Calculated properties

hexagonal antiperovskite Ba₃NSb
functional: rev-vdW-DF2
calculated smallest direct gap: 0.557 eV

Sn₂TiS₃Se₃ (P3m1), at 2 GPa
functional: r²SCAN+D3(BJ)
calculated smallest direct gap: 0.519 eV

H₂InF₅ (P1)
functional: HSE06+D3(BJ)
calculated smallest direct gap: 7.125 eV

Ba₂CaSe₃ (P-3m1), on the lattice of Ba2CaTe3
functional: HSE06 hybrid DFT
calculated smallest direct gap: 3.046 eV

ZnSeF (C2), +2.4% biaxial strain in the (001) plane, other dimensions held
functional: DFT (PBEsol)
calculated smallest direct gap: 1.537 eV

InAl₂N₃ (P3m1), +0.75% biaxial strain in the (10-10) plane
functional: HISS
calculated smallest direct gap: 2.773 eV

Sb2O3 (P21/c), -3.6% biaxial strain in the (010) plane
functional: evGW0@r²SCAN
calculated smallest direct gap: 3.692 eV
observed: unstrained Sb2O3 (orthorhombic, Pccn): optical gap 3.3 eV

Cs₂YbCl₄ (I4/mmm), at 4.5 GPa
functional: HSE06 hybrid DFT
remark: doubtful
calculated smallest direct gap: 3.073 eV

Ga₂S₂Te (I4₁md), +3% uniaxial strain along [100], other dimensions held
functional: DFT (PBEsol)
calculated smallest direct gap: 2.001 eV

Ba2ZrSnO6 (I4/m)
functional: HSE06 hybrid DFT
calculated smallest direct gap: 5.978 eV
observed: BaZr0.5Sn0.5O3 (alloy, Pm-3m): band gap 4.2 eV (UV-vis diffuse reflectance at room temperature)

KInS₃ (Cmc2₁)
functional: HSE06 hybrid DFT
calculated smallest direct gap: 1.302 eV

Sc₂InN₃ (P-3m1), -1.2% biaxial strain in the (0001) plane
functional: HSE06 hybrid DFT
calculated smallest direct gap: 3.236 eV